DFT results

SrCaPb₂O₆ [R3, no. 146] | r2SCAN | compression modulus 110 GPa
Ni₂GaSb₂ [P3̄m1, no. 164] | r2SCAN | V/N 20.4 Å³ per atom
Ba₅Zn₂(BO₃)₄F₂ [C2/c, no. 15] | HSE06 | computed smallest direct band-gap energy E_g,dir 5.55 eV | computed energy gap including spin-orbit interaction 5.49 eV
RuPdZnTe [P4̄m2, no. 115] | r2SCAN | G 23 GPa | Young's modulus E 58 GPa
K₂₄Ir₈O₃₃ [Cmm2, no. 35] | r2SCAN | V/N 17.7 Å³ per atom
LiZr2O3 [P63/mcm], (11-20) surface | r2SCAN | surface energy 1.62 J/m²
anatase TiO₂ [I4₁/amd, no. 141] | r2SCAN | ΔE_f -3.33 eV atom⁻¹ [observed: formation enthalpy = -939.7 kJ/mol, or -3.246 eV/atom (anatase, 298 K)]
Ca4BiPO [P4/nmm], no spin | r²SCAN+rVV10 | ΔE_f -1.84 eV atom⁻¹
La₃Tm₂Ru₂ [C2/c, no. 15] | r2SCAN | V/N 27.5 Å³ per atom
KSc4Zr4Nb2C9F2 [R-3m] | r²SCAN+rVV10 | ΔE_f -1.26 eV atom⁻¹
Ag₂CdSnSe₂S₂ [P2₁, no. 4] | r²SCAN+rVV10 | compression modulus 54 GPa
BaCd₂ZnTe₄ [I4̄2m, no. 121] | r²SCAN+rVV10 | ΔE_f -0.83 eV atom⁻¹
Ta₂O₅ [Fm3̄m, no. 225] | HSE06 | V/N 16.0 Å³ per atom [observed: Ta2O5 (Pmmm): volume = 12.73 Å³/atom (diffraction)]
Cs2Y2Ti3O10 [P-1] | r²SCAN+U+rVV10 | ΔE_f -3.31 eV atom⁻¹
NiSnO₃ [R3̄, no. 148] | HSE06 | computed E_gap 3.51 eV
perovskite CaRhO₃ | r2SCAN | G 76 GPa | Young's modulus E 201 GPa